Simulation summary

We ran GGA-PBEsol on monoclinic IrCuS2 (#11) (remark: doubtful) and found that its mean electronic relative permittivity is 14.14 and its long-wavelength refractive index (mean over directions) is 3.761.
We ran r²SCAN+D3(BJ)-ATM on MgZn3Se2Te2 (Cm) (remark: doubtful) and found that its mean electronic relative permittivity is 6.540 and its long-wavelength refractive index (mean over directions) is 2.557.
When tetragonal Ga2AgLiS4 (#82) is calculated with GGA-PBEsol, the mean electronic relative permittivity is 6.130 and the long-wavelength refractive index (mean over directions) is 2.476.
When orthorhombic MgCaN12 (#22) is calculated with HLE16, the mean electronic relative permittivity is 2.816 and the long-wavelength refractive index (mean over directions) is 1.678.
When tetragonal ReK2RbO4 (#82) is calculated with GGA-PBEsol, the mean electronic relative permittivity is 3.173 and the long-wavelength refractive index (mean over directions) is 1.781.
We ran GGA-PBEsol on Mg3BePo4 (P-43m) (remark: doubtful) and found that its mean electronic relative permittivity is 7.867 and its long-wavelength refractive index (mean over directions) is 2.805.
We ran AK13 on trigonal Hf3Cd2MgN6 (#157) and found that its mean electronic relative permittivity is 7.089, its long-wavelength refractive index (mean over directions) is 2.663 and its birefringence (extraordinary less ordinary index) is -0.202.
We ran GGA-PBEsol on orthorhombic Pb2SrTe2Se (#71) (remark: doubtful) and found that its mean electronic relative permittivity is 15.56 and its long-wavelength refractive index (mean over directions) is 3.944.
When BaAl4O7 (Pmn21) is calculated with GGA-PBEsol, the mean electronic relative permittivity is 2.986, the onset of strong absorption (10 per μm) is 5.730 eV, the reflectance at 589 nm is 7.831 %, the refractive index at 589 nm is 1.777, the extinction coefficient at 589 nm is 0.000 and the refractive index at 193 nm is 2.271.
We ran GGA-PBEsol on orthorhombic AgRbCsP (#40) (remark: doubtful) and found that its mean electronic relative permittivity is 6.855 and its long-wavelength refractive index (mean over directions) is 2.618.
We ran GGA-PBEsol on monoclinic NbK3O2SeS (#8) and found that its mean electronic relative permittivity is 3.157 and its long-wavelength refractive index (mean over directions) is 1.777.
We ran GGA-PBEsol on Sc2MgS4 (Fd-3m) and found that its mean electronic relative permittivity is 6.609, its long-wavelength refractive index (mean over directions) is 2.571 and its birefringence (extraordinary less ordinary index) is 0.000.
We ran GGA-PBEsol on tetragonal K2CsOCl (#127) (remark: doubtful) and found that its mean electronic relative permittivity is 3.084 and its long-wavelength refractive index (mean over directions) is 1.756.
When tetragonal HgZnCdMgS4 (#82) is calculated with GGA-PBEsol (remark: doubtful), the mean electronic relative permittivity is 6.324 and the long-wavelength refractive index (mean over directions) is 2.515.
We ran GGA-PBEsol on monoclinic BiLa3O3 (#12) (remark: doubtful) and found that its mean electronic relative permittivity is 11.07 and its long-wavelength refractive index (mean over directions) is 3.327.
We ran GGA-PBEsol on PbHg3Se4 (I-42m) (remark: doubtful) and found that its mean electronic relative permittivity is 10.77 and its long-wavelength refractive index (mean over directions) is 3.282.
When monoclinic AgBaSbSe3 (#11) is calculated with r²SCAN (remark: doubtful), the mean electronic relative permittivity is 9.369 and the long-wavelength refractive index (mean over directions) is 3.061.
We ran LDA on tetragonal ordered KI0.5Cl0.5 (#123) and found that its mean electronic relative permittivity is 2.684, its long-wavelength refractive index (mean over directions) is 1.638 and its birefringence (extraordinary less ordinary index) is -0.013.
We ran EV93 on monoclinic Ga2La2Te2SeS (#6) and found that its mean electronic relative permittivity is 12.82 and its long-wavelength refractive index (mean over directions) is 3.581.
When orthorhombic magnesium orthogermanate (#74) is calculated with AK13, the mean electronic relative permittivity is 2.903 and the long-wavelength refractive index (mean over directions) is 1.704. Experimentally, Mg2GeO4 (Fd-3m) has a refractive index of 1.769 (powder, at 589 nm, grain immersion in white light).
When orthorhombic Fr2TeS2 (#36) is calculated with GGA-PBEsol (remark: doubtful), the mean electronic relative permittivity is 6.046 and the long-wavelength refractive index (mean over directions) is 2.459.
When YLuGe2O7 (C2) is calculated with GGA-PBEsol, the mean electronic relative permittivity is 3.580 and the long-wavelength refractive index (mean over directions) is 1.892.
When monoclinic ZnSr2NAs (#11) is calculated with GGA-PBEsol (remark: doubtful), the mean electronic relative permittivity is 9.594 and the long-wavelength refractive index (mean over directions) is 3.098.
When triclinic K2H4CdCr2O10 (#2) is calculated with N12, the mean electronic relative permittivity is 2.872 and the long-wavelength refractive index (mean over directions) is 1.695.